{"formula": "AcPd2", "sg": "I4_1/amd", "xc": "r²SCAN", "net magnetic moment μ [μB/atom]": 0.00}
{"formula": "Ca3Mn2As2F4", "sg": "I4/mmm", "xc": "r²SCAN", "net magnetic moment μ [μB/atom]": 0.00}
{"formula": "vanadium pentoxide (V2O5)", "sg": "C2/m", "xc": "r2SCAN+rVV10", "D_calc [g/cm³]": 3.46, "cohesive energy per atom [eV/atom]": 5.90, "experiment": "V2O5 (Pmmn): cohesive energy 5.68 eV per atom (atomization enthalpy at 298 K, from measured heats, thermochemical cycle); V2O5 (orthorhombic, Pmmn): density 3.36 g/cm³"}
{"formula": "Si3O5(OH)2", "sg": "C2", "xc": "r2SCAN+rVV10", "enthalpy of formation [eV/atom]": -2.53}
{"formula": "CsMn2Te2", "sg": "Fmmm", "xc": "r²SCAN", "max. atomic moment [μ_B]": 3.95, "magnetisation μ0M [T]": 0.00, "magnitude of the spin polarization at the Fermi level [%]": 0.0}
{"formula": "Li4Al6O9", "sg": "P3m1", "case": "no spin", "xc": "r²SCAN", "D_calc [g/cm³]": 3.37, "cohesive energy per atom [eV/atom]": 5.54, "electronic density of states at the Fermi level N(EF) [per eV per atom]": 0.029}
{"formula": "MgPO3F", "sg": "R-3", "xc": "HSE", "calculated minimum direct band gap [eV]": 8.27}
{"formula": "W3ReSi8", "sg": "P4/mmm", "xc": "r²SCAN", "bulk modulus K [GPa]": 237}
{"formula": "NaLiCoS2", "sg": "P2_1/c", "xc": "r²SCAN", "enthalpy of formation [eV/atom]": -1.08}
{"formula": "Ca2AuBi", "sg": "Cmcm", "xc": "r²SCAN", "Au Bader charge [e]": -0.86}
{"formula": "AlRuO4", "sg": "I4_1md", "xc": "HSE", "volume per atom [Å³/atom]": 9.7}
{"formula": "LiEuBeF5", "sg": "P3", "xc": "r²SCAN", "remark": "the magnetic order is undecided", "net magnetic moment μ [μB/atom]": 0.88}
{"formula": "Rb2KScF6", "sg": "P2_1/c", "xc": "r²SCAN", "D_calc [g/cm³]": 3.36, "E_compound − E_competing phases [meV per atom]": -15, "cohesive energy per atom [eV/atom]": 4.73}
{"formula": "Li2HfF6", "sg": "P-31m", "xc": "r2SCAN0", "volume per atom [Å³/atom]": 10.7, "experiment": "volume 11.06 Å³/atom (293 K, diffraction)"}
{"formula": "SrPt3Ga2", "sg": "P6/mmm", "xc": "r²SCAN", "net magnetic moment μ [μB/atom]": 0.00}
{"formula": "Sc3Rh3Sn2", "sg": "P6_3/mcm", "case": "spin polarisation off", "xc": "r²SCAN", "enthalpy of formation [eV/atom]": -0.71}
{"formula": "K4Mn3O8", "sg": "Pn-3m", "xc": "r2SCAN+U", "remark": "the magnetic order is undecided", "max. atomic moment [μ_B]": 2.61, "magnetisation μ0M [T]": 0.15, "energy gain of the FM state over the most stable alternative spin configuration [meV per magnetic atom]": -70}
{"formula": "ScB2CO6", "sg": "P-1", "xc": "HSE", "calculated bandgap energy [eV]": 4.73}
{"formula": "NaAl3P2Se2", "sg": "P-4m2", "case": "temperature: 300, doping: 20", "xc": "r²SCAN", "transport effective mass of electrons for n = 10²⁰ cm⁻³ at 300 K [m₀]": 0.47, "complexity factor Nv*K* at an electron doping level of 10²⁰ cm⁻³ and T = 300 K": 1.1, "doping-optimised n-type power factor along the most favourable axis at 300 K for a 10 fs scattering time [μW/(cm K²)]": 6.6, "p-type conductivity mass at 300 K and a doping level of 10²⁰ cm⁻³ [m₀]": 1.47, "Nv*K* for holes (p = 10²⁰ cm⁻³, T = 300 K)": 8.9, "maximum p-type power factor along the best axis at 300 K (τ = 10 fs) [μW/(cm K²)]": 53.4}
{"formula": "vanadium(III) bromide (VBr3)", "sg": "R-3c", "xc": "r2SCAN+U", "max. atomic moment [μ_B]": 1.93, "magnetisation μ0M [T]": 0.22, "energy gain of the FM state over the most stable alternative spin configuration [meV per magnetic atom]": 12.8}
{"formula": "Mn3WO6", "sg": "R3", "xc": "r2SCAN+U+rVV10", "net magnetic moment μ [μB/atom]": 0.50}
{"formula": "CsMgSb", "sg": "P4/nmm", "xc": "r²SCAN", "enthalpy of formation [eV/atom]": -0.75}
{"formula": "Y2MgNi2", "sg": "P4/mbm", "xc": "r2SCAN+rVV10", "enthalpy of formation [eV/atom]": -0.30}
{"formula": "V3OsBe3", "sg": "P6mm", "xc": "GGA-PBE", "volume per atom [Å³/atom]": 11.3}
{"formula": "lutetium oxychloride (LuOCl)", "sg": "Pmmn", "xc": "r2SCAN+D4", "net magnetic moment μ [μB/atom]": 0.00}
{"formula": "Sr3NiCmO6", "sg": "R-3c", "xc": "r²SCAN", "calculated bandgap energy [eV]": 0.00}
{"formula": "germane (GeH4)", "sg": "Imm2", "xc": "r2SCAN+D4", "net magnetic moment μ [μB/atom]": 0.00}
{"formula": "Zr2PSe2", "sg": "R-3m", "xc": "r2SCAN+rVV10", "D_calc [g/cm³]": 5.50, "E_compound − E_competing phases [meV per atom]": 5, "cohesive energy per atom [eV/atom]": 5.75, "electronic density of states at the Fermi level N(EF) [per eV per atom]": 0.30}
{"formula": "CuBe2AlSe4", "sg": "Pc", "xc": "the Wannier-Mott model (on r2SCAN's masses and permittivity)", "Eb (Wannier-Mott) [eV]": 0.070, "Wannier exciton Bohr radius aX [Å]": 16.8}
{"formula": "Hf3Co4Si4", "sg": "Immm", "xc": "GGA-PBE", "D_calc [g/cm³]": 9.57, "E_compound − E_competing phases [meV per atom]": 9, "cohesive energy per atom [eV/atom]": 6.03, "electronic density of states at the Fermi level N(EF) [per eV per atom]": 0.74}
{"formula": "Tl2AgGaF6", "sg": "R-3", "case": "gap: HSE06, wavelength: 589, thickness: 500", "xc": "an independent-particle absorption spectrum (r2SCAN+rVV10, shifted to HSE06's gap)", "calculated offset of the absorption edge above Eg [eV]": 0.57, "polarization anisotropy of the absorption onset [eV]": 0.02, "linear absorption coefficient at a wavelength of 589 nm [per μm]": 0.00, "maximum theoretical power conversion efficiency (PCE) of a solar absorber layer 500 nm thick [%]": 0.0, "index of refraction n for 589 nm light": 1.80, "birefringence value (Δn) at λ = 589 nm": 0.023}
{"formula": "Ni2BeAs", "sg": "Pmmn", "xc": "GGA-PBE", "enthalpy of formation [eV/atom]": -0.17}